Computed values

DFT-PBEsol gives intermetallic ScCuIn in F-43m, #216 (remark: doubtful: two programs disagree under PBEsol) an e-ph coupling constant of 0.606. DFT-PBEsol gives Sr4B2O6BrCl in P3m1 an atomic volume of 17.3 Å³/atom. HSEsol gives the scandium oxide Sc2O in P6_3mc, #186 an electronic DOS in a window of about ±0.2 eV centered on the Fermi energy of 0.673 states/eV per atom. DFT-r2SCAN gives PbSiS4 in I-4, #82 a theoretical density of 3.795 g cm⁻³, an average nearest-neighbor distance of 2.190 Å, a unit-cell edge length a of 5.813 Å, a c lattice constant of 9.414 Å and an average distance from the Pb site to its 4 nearest neighbors of 2.538 Å. DFT-PBEsol predicts that BaSc2Y in P4/mmm has a (ρλ)_ab of 11.07 10⁻¹⁶ Ω m² and a ρλ product along [001] of 23.97 10⁻¹⁶ Ω m². DFT-PBEsol gives ordered Sc2Se2.5S0.5 in Pm, #6 a formation energy from the elements of -1.73 eV per atom. Measurements on unstrained CuScO2 (R-3m) find a volume of 12.75 Å³/atom (diffraction). SevenNet-0 (machine-learned potential) predicts that 3R-CuScO2 (ε_[1-100] = -0.8%, uniaxial) has an atomic volume of 13.0 Å³/atom. PET-OMAD-S (machine-learned potential) predicts that Ca2Ti2SnSiO10 in C2 has a lowest ω_opt(Γ) (< 0 if imaginary) of -129.8 cm^-1. GFN1-xTB (tight binding) predicts that PbGe2Si5 in I-42m, #121 (remark: without LO-TO splitting) has a highest-frequency Γ mode without LO–TO splitting of 428 cm^-1. LAK predicts that intermetallic MgNbGa2 in P4/mmm, #123 has an atomic volume of 17.0 Å³/atom. When unstrained HgSe (F-43m) is measured, the volume is 28.15 Å³/atom (diffraction). Stillinger-Weber (force field) predicts that zinc-blende HgSe in F-43m (-0.5% uniaxial strain along [111]) has an atomic volume of 28.1 Å³/atom. DFT-PBEsol gives Pb4SSe2Te in R3m, #160 (-1.5% (11-20) biaxial strain) (remark: without LO-TO splitting) a highest-frequency Γ mode without LO–TO splitting of 202 cm^-1. DFT-HSE06 predicts that K2SCl4IBr in I4, #79 has a calculated smallest direct gap of 2.574 eV. DFT-PBEsol gives AlZnPSe in R3m, #160 a ΘD (elastic) of 369.8 K. DFT-r2SCAN predicts that intermetallic Ti3TaMoAl in I4/mmm, #139 has a theoretical density of 7.498 g cm⁻³, an average nearest-neighbor distance of 2.751 Å, a unit-cell edge length a of 4.618 Å, a c lattice constant of 18.59 Å and an average distance from the Ta site to its 14 nearest neighbors of 2.959 Å. DFT-r2SCAN predicts that intermetallic Al3W2Mo in P2/m, #10 has a theoretical density of 9.772 g cm⁻³, an average nearest-neighbor distance of 2.656 Å, a unit-cell edge length a of 2.710 Å, a lattice constant b of 4.549 Å, a c lattice constant of 7.545 Å and an angle β between the conventional lattice vectors a and c of 95.79 deg.